Calculated properties

| Compound | Space group | Case | Functional | Remark | Result | measured |
|---|---|---|---|---|---|---|
| Ba4Nb2O9 | P63/m | - | DD-r2SCANH with spin-orbit coupling | - | difference between the lowest direct and fundamental band gaps (E_dir − Eg) in DD-r2SCANH 0.00 eV | - |
| Hg2Zn2TeS3 | C2 | - | AMSET without the carriers' screening of phonons (r2SCAN's bands fitted to HSE06's, with spin-orbit coupling) | - | relative contribution of polar optical phonons to hole scattering in the pure crystal at 600 K 96 %; thermoelectric power factor (PF) anisotropy ratio, best/worst axis, with hole doping optimized for the best axis (AMSET, T = 600 K) 1.3; peak thermoelectric power factor (PF) for holes along the most favorable axis calculated with AMSET at 600 K 9.0 μW/(cm K²); AMSET-predicted p-type electrical conductivity at a carrier density of 10¹⁹ cm⁻³ and T = 600 K 17 S/cm; hole mobility at p = 10¹⁹ cm⁻³ and 600 K (AMSET) 11 cm2/V·s | - |
| Sb2Te2S | Pnma | - | r2SCAN+rVV10 | - | cell volume per atom 30.0 A^3/atom | - |
| Ti8C3N4 | I4/mmm | - | r²SCAN | - | E_form -1.51 eV per atom | - |
| Nb3MoS8 | Pm | - | optB86b-vdW | - | cell volume per atom 18.8 A^3/atom | - |
| CuIn2Se4 | Fd-3m | - | r2SCAN+rVV10 | - | modulus of rigidity (G) 23 GPa; elastic modulus (E) 62 GPa | - |
| YbCuW2O8 | P2/c | - | r2SCAN+U | - | crystal density 8.32 g/cm^3; energy relative to competing phases -9 meV atom⁻¹; density of states at the Fermi level 0.52 per eV per atom | - |
| CdSb-type ZnAs | - | - | G0W0@r2SCAN (with r2SCAN's spin-orbit coupling added) | - | calculated lowest direct G₀W₀ quasiparticle gap including SOC 1.32 eV; calculated minimum direct gap minus fundamental gap from G0W0 with spin-orbit coupling 0.45 eV | - |
| (11-20) Y3Rh4Hg surface | R-3m | - | GGA-PBEsol | - | work function φ 3.78 eV | - |
| Rb2Cr3Te6 | C2/m | - | r²SCAN | - | modulus of rigidity (G) 14 GPa; elastic modulus (E) 36 GPa | - |
| CuCrTeO6 | P21 | temperature: 300 | Boltzmann equation in PET-OMat, on a structure that the potential relaxed and DFT didn't | - | avg. phonon linewidth/frequency (300 K, BTE, ML potential) 2.17 %; coherence (tunnelling) conductivity normalised to total κL at 300 K (BTE, MLIP force constants) 6.49 %; Γ_4ph/Γ_total of heat-carrying modes (300 K, BTE, ML potential) 6.0 %; phonon mean free path at which the normalized cumulative κL reaches 0.5 (BTE with an MLFF, T = 300 K) 23.1 nm | - |
| Sc3AsTe3 | P21/m | - | r2SCAN+rVV10 | - | E_form -1.44 eV per atom | - |
| Zn2TlSb2 | I4cm | element: Sb | r2SCAN, calibrated | - | isomer shift δ(¹²¹Sb) -0.19 mm/s | - |
| DyZr3Ir2 | Fd-3m | - | r²SCAN | - | E_form -0.64 eV per atom | - |
| C49 HfSi2 | Cmcm | compare: mixture | RPBE against the same mixture relaxed again | - | E_RPBE(compound) − E_RPBE(competing-phase mixture) -4 meV atom⁻¹ | - |
| Hf2TiN | P63/mmc | - | r2SCAN, for the best-conducting or the mean polarisation | above a zero of ε1 at 0.77 eV that is too damped to count | ħω_p of the lowest plasmon (most conductive polarisation or polarisation average) 15.99 eV | - |
| Li3Fe5Cr10O24 | Cm | - | r2SCAN+U | - | E_form -2.19 eV per atom | - |
| Ag2V2O7 | P-1 | - | r2SCAN+U | - | net magnetic moment μ 0.00 μ_B/atom | - |
| RbAg3Te2 | C2/m | - | r2SCAN+rVV10 | - | cell volume per atom 28.1 A^3/atom | volume 28.47 Å³/atom (diffraction) |
| Na4Au3Ga | I4/mcm | - | r²SCAN | - | calculated E_gap 0.00 eV | - |
| TiSb12O20 | I23 | - | r²SCAN | - | E_form -1.50 eV per atom | - |
| (100) Dy2TeSe2 surface | Pnma | - | r2SCAN+rVV10 | - | surface energy γ 0.65 J/m² | - |
| B20 RhSi | P213 | - | r²SCAN | - | E_form -0.80 eV per atom | formation enthalpy -122.17 kJ/mol |
| rhodonite (MnSiO3) | - | - | r2SCAN+U | - | frequency of the lowest-lying optical mode 62 cm^-1 | - |